RbAu (Pm-3m): theory against experiment

### Lattice constant a
| source | value | notes |
|---|---|---|
| GGA-PBEsol | 4.029 Å | calculated |
| r²SCAN | 4.099 Å | calculated |
| GGA-PBE | 4.196 Å | calculated |
| expt. | 4.098 Å | 293 K, diffraction |